{"compound": "CaAlSiN3", "space_group": "Cc", "method": "HSE06", "calculated energy gap [eV]": 4.74, "observed": "CaAlSiN3 (alloy, Cmc21): band gap 5.0 eV"}